CuH3NCl (I213): theory against experiment

Lattice constant a
- calculated, r²SCAN: 8.362 Å
- measured: 8.414 Å (146 K, diffraction)

Volume
- calculated, r²SCAN: 12.17 Å³/atom
- calculated, r2SCAN+rVV10: 11.74 Å³/atom
- measured: 12.41 Å³/atom (146 K, diffraction)